Within r²SCAN, the (001) surface of LaTiGe2 (space group Cmcm) (8.3 Å film) is found to have a density of states within about 0.2 eV of the Fermi level of 0.997 states/eV per atom.
A B_Si center in rhombohedral Mg2O6SiSn (space group R3, no. 146) (1 out of 4) was studied in r²SCAN, where its lattice constant a equals 5.000 Å, its lattice constant c equals 13.96 Å, its mean distance from the doped site to its 6 nearest neighbours equals 2.184 Å and its change in volume per atom equals 1.297 %.
Within HSE, K substituting for Ba in Ba2BiTaO6 (space group R-3) (1 in 6) is found to have a calculated widest gap near the Fermi level of 3.144 eV, a calculated gap between filled and empty levels of 0.000 eV, a net spin moment of the cell of 1 μB and a largest spin moment on one atom of 0.087 μB. As measured, Ba2BiTaO6 (R-3) has a band gap of 3.2 eV (film, 40 nm, optical absorption).
Within r²SCAN, a C_i[0] center in monoclinic C2N3Nb5 (space group Cm, no. 8) (30-atom host supercell, chemical potentials taken from the elemental phases) is found to have a formation energy of 1.90 eV.
germanium was studied in GGA-PBE, where its volume equals 24.0 Å³ per atom. In experiments on it, the volume is 22.63 Å³/atom (298 K, diffraction).
Within r²SCAN, a P_C center in rhombohedral ordered Hf0.5Ti0.5C (space group R-3m, no. 166) (1 out of 14) is found to have a substitution energy of 0.57 eV.
The (110) facet of orthorhombic NiPdPt2 (space group Pmmm, no. 47) (t_film = 4.5 Å) was studied in GGA-PBE, where its surface energy equals 1.52 J/m².
Mo substituting for W in a sheet of WS2 (1 in 12) was studied in DFT-LDA, where its ionization energy equals 5.95 eV.
Within GGA-PBE, hexagonal ordered Be5Hf0.5Zr0.5 (space group P6/mmm, no. 191) is found to have an elastic constant C33 of 276.8 GPa, an elastic constant C44 of 161.8 GPa, a highest zone-centre vibration of the computed cell of 715.5 cm⁻¹, an energy of mixing from Be5Zr and Be5Hf in the P6/mmm structure of -0.236 meV/atom, a Poisson's ratio (Hill average) of 0.150 and a longitudinal speed of sound in a polycrystal of 7.682 km/s.
Within PBE+D3(BJ), CdHgZr2P3Cl3 (space group Cm) is found to have a density of 5.113 g/cm³, a mean distance to the nearest neighbour of 2.572 Å, a lattice constant a of 17.79 Å, a lattice constant b of 3.773 Å, a lattice constant c of 6.764 Å and a β of the conventional cell of 96.21 °.
The (001) facet of NaCl-type lanthanum monoarsenide (t_film = 9.3 Å) was studied in PBE+D3(BJ), where its surface energy equals 0.84 J/m².
The (11-20) facet of trigonal Al2As2GaP (space group P3m1, no. 156) (t_film = 7.9 Å) was studied in GGA-PBE, where its calculated smallest direct gap equals 1.494 eV.
The (010) facet of monoclinic GePdPtSi (space group P2_1/m, no. 11) (t_film = 3.6 Å) was studied in GGA-PBEsol, where its density of states within about 0.2 eV of the Fermi level equals 0.642 states/eV per atom.
Within LDA (VWN), the (001) facet of tetragonal AsCu2 (space group P4/nmm, no. 129) (t_film = 11.9 Å) is found to have a density of states within about 0.2 eV of the Fermi level of 0.423 states/eV per atom.
Within GGA-PBEsol, the (110) surface of TiNbSi4 (space group F222) (4.1 Å film) is found to have a density of states within about 0.2 eV of the Fermi level of 0.635 states/eV per atom.
Within revTPSS, a W_Nb center in rhombohedral Li2NbO6Ta (space group R-3, no. 148) (1 out of 4) (remark: doubtful: it includes the strain energy of another functional's geometry) is found to have a substitution energy of 1.91 eV.